First-principles data

compound, space group, case, measured, theory, remark, result
NiNdC₂, Amm2, -, -, "PBEsol+DMFT at 600 K with a fixed double counting, paramagnetic", 4f levels left out; 4f moments left out, "paramagnet's gap by DMFT 0.0 eV; mass enhancement by DMFT 1.07; electronic heat capacity coefficient γ by DMFT, per formula unit 4.8 mJ/(mol K²); largest instantaneous local moment along one axis by DMFT 1.06 μB; paramagnet's largest lasting local moment along one axis by DMFT 0.03 μB"
Bi₂Li₈Te, Immm, -, -, r2SCAN, -, formation energy -0.8 eV per atom
Al₂SbP, I4̄2d, -, -, HSE06, -, calculated band gap 1.8 eV
B2 ScAl, Pm-3m, -, -, r2SCAN, -, volume 19 Å³ per atom
Ga₂Hg₃S₆, R3, -, -, HSE06, -, calculated least direct gap 1.75 eV
crystalline pyrazine (C₄H₄N₂), -, (102) surface plane, -, r²SCAN+rVV10, -, surface energy 0.2 J/m²
Sr3TiVO7, I4mm, -, -, r²SCAN+U, the magnetic order is undecided, largest atomic moment 0.76 μB; magnetisation 0.00 T
K₂P₂S₆, Immm, (110) surface plane, -, r²SCAN+rVV10, -, surface energy 0.2 J/m²
Pd₃Ti₂, Cmcm, -, -, the RPA on the bulk modulus (on r²SCAN's orbitals), -, bulk modulus by the RPA 173 GPa
Sr2CaMoO6, P21/c, -, -, HSE06, -, bulk modulus in HSE06 124 GPa; shear modulus in HSE06 64 GPa; Young's modulus in HSE06 163 GPa
Pd₃Te₄, C2/m, -, "Pd1.5Te2 (alloy): band gap = 0 eV (a metal, no gap)", HSE06 with spin-orbit coupling, -, calculated band gap 0.0 eV
FeSr₂O₃Br, P4/nmm, -, volume = 16.72 Å³/atom (diffraction), r²SCAN+U+rVV10, -, volume 17 Å³ per atom